DFT results

GeSn8C (R3m) by r2SCAN -> cell volume per atom 30.2 Å3/atom
BeHg3Te4 (R3m) by PBEsol -> cell volume per atom 31.4 Å3/atom
KLiSeO4 (Imm2), Imm2 order by PBEsol -> cell volume per atom 20.6 Å3/atom
In2Se (C2/m), at 4 GPa by r2SCAN -> cell volume per atom 24.9 Å3/atom
C3H20N4S10 (Fmm2) by HSE06+D3 -> cell volume per atom 13.9 Å3/atom
Al2Hf5N3 (R-3m), +0.5% uniaxial strain along [11-20] by PET-MAD-S 1.6 (machine-learned potential) -> cell volume per atom 14.8 Å3/atom
AgPt6Hf (Cmmm), Cmmm order by PBEsol -> cell volume per atom 15.5 Å3/atom
hexagonal Gd2O2S (P-3m1), +1.5% biaxial strain in the (11-20) plane by CHGNet 0.3.0 (machine-learned potential) -> cell volume per atom 17.6 Å3/atom; vs measured: unstrained Gd2O2S (P-3m1): volume 17.12 Å³/atom (diffraction)
In4MnPd5 (P4/mmm) by HSE06 (remark: not the ground state) -> cell volume per atom 17.1 Å3/atom
Ti4Ru8SnGe3 (Pm-3m) by r2SCAN-L -> cell volume per atom 14.4 Å3/atom
TaAuF6 (P42/mcm) by r2SCAN -> cell volume per atom 15.1 Å3/atom
Ti3S5Se (P3m1) by rev-vdW-DF2 -> cell volume per atom 19.3 Å3/atom
NaAgBaSe2 (Cmme) by HSE12+SOC -> cell volume per atom 27.1 Å3/atom
AlAgPtRh (F-43m), at 15 GPa by PBEsol -> cell volume per atom 13.9 Å3/atom
CrAlCa2F10 (P-1), at 6 GPa by r2SCAN -> cell volume per atom 11.6 Å3/atom
pyrochlore-type In2Si2O7 by r2SCAN -> cell volume per atom 9.6 Å3/atom; vs measured: In2Si2O7 (C2/m): volume 11.89 Å³/atom (300 K, diffraction)